Calculated properties

Formula & Symmetry & measured & Theory & Average volume per atom [A^3/atom] \\
\hline
Nb$_{8}$RuIr$_{3}$Co$_{12}$ & No. 166 & - & DFT (r2SCAN) & 13.3 \\
Hf$_{5}$Nb$_{3}$In$_{4}$ & No. 8 & - & HSEsol & 20.1 \\
GaAl$_{4}$N$_{5}$ & No. 87 & - & PET-OMat-S (machine-learned potential) & 8.7 \\
Sr$_{2}$TaO$_{4}$ & No. 139 & - & DFT (r2SCAN) & 14.5 \\
TiVWFe$_{5}$Co$_{4}$ & No. 1 & - & DFT (PBEsol) & 11.0 \\
TaV$_{3}$Se$_{10}$ & No. 6 & - & rev-vdW-DF2 & 29.5 \\
Al$_{5}$P$_{2}$AsSb$_{2}$ & No. 44 & - & DFT (r2SCAN) & 24.3 \\
Fe$_{3}$Ni$_{2}$ & No. 53 & - & DFT (PBEsol) & 11.0 \\
Ca$_{6}$SbP$_{5}$ & No. 157 & - & DFT (PBEsol) & 24.7 \\
KLaS$_{2}$ & No. 166 & volume = 28.79 Å³/atom (300 K, diffraction) & PET-MAD-S 1.6 (machine-learned potential) & 29.0 \\
Ge$_{2}$Sn$_{2}$SeTe$_{3}$ & No. 99 & - & SOGGA & 26.8 \\
PdRhNi$_{2}$AsP & No. 99 & - & DFT (PBEsol) & 12.7 \\
Rb4Al5In & Imm2 & - & hybrid DFT (HSE06) & 33.5 \\
InGa$_{6}$P$_{2}$N$_{2}$Sb$_{3}$ & No. 8 & - & DFT (r2SCAN) & 21.0 \\
CoPd$_{2}$Ni$_{4}$ & No. 160 & - & EAM (force field) & 12.3 \\
SrMoF$_{6}$ & No. 225 & - & DFT (PBEsol) & 20.5 \\